Calculated properties

YGa2AlN4 [Pm] was studied in rVV10, where its electron band mass equals 0.17 m_0.

CrMoC2 [R-3m] was studied in SevenNet-l3i5 (machine-learned potential), where its min. optical phonon freq. at Γ (imag. as negative) equals -157.5 cm-1.

In experiments on RbPbI3 (Pnma), a = 10.259, b = 4.768, c = 17.358 Å (orthorhombic NH4CdCl3 type (delta), 300 K, Pnma setting, neutron powder diffraction, on the paper's own axes). Within DFT-PBEsol, delta-RbPbI3 is found to have a unit-cell parameter a of 10.28 Å, a lattice parameter b of 4.726 Å, a lattice parameter c of 17.23 Å, a density of 5.346 g/cm^3 and a mean nearest-neighbour distance of 3.273 Å.

Within MACE-MPA-0 (machine-learned potential), Hf2SnGeO8 [Cmmm] is found to have a min. optical phonon freq. at Γ (imag. as negative) of 86.44 cm-1.

RuCu [P-6m2] was studied in DFT-PBE (remark: doubtful: it includes the strain energy of another functional's geometry), where its formation energy equals 0.33 eV/atom.

Within DFT-PBEsol, CrC2 [P6/mmm] (fixed CrB2 cell) is found to have a magnetic moment of 0.65 Bohr magnetons per atom.

Within MACE-MPA-0 (machine-learned potential), CdTiCo6C2 [P4/mmm] is found to have a formation energy of -0.08 eV/atom.

LaYCo4P4 [C2/m] (spins alternating (110) planes) was studied in DFT-PBE, where its density equals 6.739 g/cm^3 and its mean nearest-neighbour distance equals 2.385 Å.

Li2HfMoO6 [R3] (-0.5% uniaxial strain along [0001]) was studied in DFT-PBEsol, where its calculated Eg^dir equals 2.599 eV.

ordered ZnSe0.25Te0.75 [R3m] was studied in Stillinger-Weber (force field), where its incompressibility equals 64 GPa.

Si4C3Ge [P63mc] (under uniaxial strain of -1.5% in the [0001] direction) was studied in PET-OMat-S (machine-learned potential), where its elastic strain energy equals 3.462 meV atom⁻¹ and its uniaxial stress (tension positive) equals -5.918 GPa.

Within DFT-PBE, MnRuCo2Pt2Ni2 [P4/mmm] (biaxial ε∥ = -1.2%, (001) plane) is found to have a calculated band gap of 0.00 eV.

Within DFT (LDA), rocksalt YSe [Fm-3m] is found to have an average DOS within approximately ±0.2 eV of the Fermi level of 0.459 states/eV per atom, an average Fermi velocity of 9.093 10⁵ m/s, an arithmetic mean of the Voigt and Reuss shear moduli of 39.17 GPa, an isotropic Young's modulus in the Voigt–Reuss–Hill (VRH) scheme of 103.4 GPa, a C11 of 241.8 GPa and a C12 of 22.86 GPa.

FePtGe2 [P21] (biaxial ε∥ = -1.2%, (001) plane) was studied in WC, where its highest spin magnetic moment among all atomic sites equals 1.610 μ_B.

Within DFT-r2SCAN, InGaAl2P4 [Cm] (remark: doubtful) is found to have an electron band mass of 0.35 m_0.

Experiment gives Mo6PbS8 (R-3) a = 9.2, c = 11.43 Å (rhombohedral, hexagonal axes) and a density of 6.18 g/cm³ (Chevrel). Within DFT-PBEsol, Mo6PbS8 Chevrel phase is found to have a unit-cell parameter a of 9.081 Å, a lattice parameter c of 11.44 Å, a density of 6.338 g/cm^3, a mean nearest-neighbour distance of 2.420 Å, a shortest Mo–X distance (X in the first shell) of 2.372 Å and a longest Mo bond length in the first coordination shell of 2.752 Å.

ordered Mg0.5Zn0.5O [Cm] (biaxial ε∥ = -1%, (010) plane) was studied in DFT-PBEsol, where its longest Zn bond length in the first coordination shell equals 1.994 Å and its strain component in the direction normal to (010) equals 1.107 %.

sillimanite (Al2SiO5) was studied in DFT (LDA), where its directional harmonic mean hole mass ⟨1/mh*⟩⁻¹ equals 2.422 m_0.

Within PBE+D3(BJ), InGaNSb [Pmm2] is found to have a V/N of 21.3 A^3/atom.

Ti2NbVN4 [C2/m] (biaxial ε∥ = +2.4%, (001) plane) was studied in DFT-PBEsol, where its longest Ti bond length in the first coordination shell equals 2.177 Å and its strain component in the direction normal to (001) equals -1.463 %.

Measurements on ZnTe (P63mc) find a band gap of 2.3 eV (nanostructure, micro-photoluminescence of single nanowires at room temperature). wurtzite ZnTe [P63mc] was studied in HSE06@PBE, where its calculated Eg^dir equals 2.242 eV.

Within HSE06@PBE, AgLiCl2 [R-3m] (under uniaxial strain of -0.5% in the [0001] direction) is found to have a calculated Eg^dir of 4.588 eV.

When AgCd (Pm-3m) is measured, the volume is 18.46 Å³/atom (diffraction). Within PBE+D3(BJ), β′-AgCd is found to have a V/N of 18.4 A^3/atom.

Within DFT (LDA), ordered Ge0.75Si0.25 [R3m] (ε_biax = -2.25% in the (0001) plane, all other strains zero) is found to have a min. optical phonon freq. at Γ (imag. as negative) of 68.87 cm-1.